CuAu-ordered AlGaN2
functional: PW91
atomic volume: 11.2 Å³/atom

AuSn2 (Fm-3m)
functional: PBE+D3
density of states within about 0.2 eV of the Fermi energy: 0.547 states/eV per atom

MnCoGe (P63/mmc)
functional: MACE-MPA-0 (machine-learned potential)
atomic volume: 12.6 Å³/atom

YScInN3 (P3m1), under biaxial strain of +1.5% in the (0001) plane
functional: PBE
remark: without LO-TO splitting
highest optical phonon frequency at Γ: 556 cm-1

TaNbN2 (P-6)
functional: MACE-MPA-0 (machine-learned potential)
C44: 97.18 GPa

HfVO4 (P-4m2)
functional: PET-OMat-S (machine-learned potential)
atomic volume: 10.5 Å³/atom

TaWTe4 (P-6m2)
functional: PBEsol
remark: doubtful: it includes the strain energy of another functional's geometry
ΔH_f: -0.11 eV per atom

InSbSe2Te (R3m)
functional: LDA
atomic volume: 26.6 Å³/atom

TiCu (Amm2), under uniaxial strain of -2% in the [100] direction
functional: PBEsol
density of states within about 0.2 eV of the Fermi energy: 1.034 states/eV per atom

TiVO4 (Cm), under uniaxial strain of +3% in the [010] direction
functional: PBE
maximum spin magnetic moment on a single atom: 1.005 Bohr magnetons
strain energy per atom: 7.082 meV per atom
applied uniaxial stress (σ > 0 for tension): 6.502 GPa

GeSn5 (P3m1), under uniaxial strain of -3% in the [0001] direction
functional: PBEsol
average Poisson strain: 0.772 %

InAl7P5As3 (Cm), lattice fixed to that of InGa7P5As3
functional: PBE
mean nearest-neighbor separation: 2.414 angstrom
avg. NN distance at the Al site (4 neighbors): 2.434 angstrom

K2PbSnBr6 (P4/mmm), at 2 GPa
functional: PET-OMAD-S (machine-learned potential)
atomic volume: 35.9 Å³/atom

rutile GeO2 (P42/mnm), input structure in space group 58, Pnnm
functional: MACE-MPA-0 (machine-learned potential)
energy relative to the rutile phase: 0.000 meV per atom

RuRhAl (P3m1)
functional: PBEsol
atomic volume: 13.5 Å³/atom

CdNi2Br6, sheet
functional: LDA
electron affinity: 5.41 eV

ZrPtSi (Pnma), under biaxial strain of +2.25% in the (001) plane
functional: PET-OMAD-S (machine-learned potential)
atomic volume: 16.5 Å³/atom
experiment: unstrained ZrPtSi (Pnma): volume 16.17 Å³/atom (295 K, diffraction)

HfMoSi2C4 (P3m1), under biaxial strain of -2% in the (0001) plane
functional: r2SCAN
calculated band gap: 0.00 eV

PdTe2 (Pa-3), at 1 GPa
functional: PBEsol
atomic volume: 23.7 Å³/atom
experiment: PdTe2 (P-3m1) at ambient pressure: volume 23.90 Å³/atom (113 K, diffraction)

PbCd4Se5 (Imm2), -0.75% biaxial strain in the (010) plane
functional: PBE
lattice parameter a: 4.393 angstrom
b lattice parameter: 23.01 angstrom
unit-cell parameter c: 6.248 angstrom
theoretical density: 5.531 g/cm^3
mean nearest-neighbor separation: 2.707 angstrom
shortest Se nearest-neighbour distance: 2.673 angstrom

Zr4SSe7 (C2)
functional: r2SCAN
theoretical density: 3.897 g/cm^3
mean nearest-neighbor separation: 2.506 angstrom
lattice parameter a: 12.63 angstrom
b lattice parameter: 6.044 angstrom
unit-cell parameter c: 12.05 angstrom
conventional unit-cell parameter β: 118.4 degrees

PbSnS2 (R-3m)
functional: PBE0
calculated min. direct gap: 0.954 eV

TaNbC (P3m1), 50% unlike-species pairs, P3m1 ordering
functional: MACE-MPA-0 (machine-learned potential)
E_rel (reference: P3m1 ordering, 40% unlike pairs): -2.645 meV per atom

Cs2PbCdBr6 (P4/mmm)
functional: PBEsol
hole conductivity effective mass (directional harmonic mean): 0.193 m0

Zr2TiVC4 (Pmmm)
functional: PBE
longest C–X distance (X = first-shell neighbor): 2.290 angstrom

ScInAl2N4 (I-4), under uniaxial strain of -1.2% in the [001] direction
functional: PBEsol
atomic volume: 12.4 Å³/atom

Ba2TiTaO6 (P4/mmm), under biaxial strain of -2% in the (100) plane
functional: PBE
unit-cell parameter c: 7.996 angstrom
theoretical density: 7.580 g/cm^3
mean nearest-neighbor separation: 2.156 angstrom
shortest Ba nearest-neighbour distance: 2.750 angstrom
longest Ba–X distance (X = first-shell neighbor): 2.944 angstrom
lattice strain Δd/d_0 of the (100) planes: 1.272 %

Cs2NaCoF6 (R-3m), (0001) biaxial strain, ε_∥ = +1%, ε_⊥ = 0
functional: PBEsol
maximum spin magnetic moment on a single atom: 2.988 Bohr magnetons
strain energy per atom: 0.886 meV per atom
half-trace of the in-plane stress tensor (compression negative): 0.787 GPa

LiAlMn4Se8 (F-43m)
functional: SevenNet-l3i5 (machine-learned potential)
remark: not the ground state
G_Hill: 16.68 GPa
Young's modulus E in the Hill approximation: 45.61 GPa
C11: 68.44 GPa
C12: 51.90 GPa
C44: 26.58 GPa

Li2GaAlO4 (C2/m)
functional: RPBE
ΔH_f: -2.22 eV per atom

In4AlBPAs5 (Cm)
functional: PET-MAD-S 1.6 (machine-learned potential)
G_Hill: 32.78 GPa
Young's modulus E in the Hill approximation: 84.25 GPa
ν_VRH: 0.285
empirical Vickers hardness estimate: 4.949 GPa
longitudinal wave speed c_L in a polycrystal: 4.591 km s⁻¹
polycrystalline shear wave velocity: 2.517 km s⁻¹

TaWS4 (P-6m2), under uniaxial strain of +1.6% in the [11-20] direction
functional: optB88-vdW
atomic volume: 19.1 Å³/atom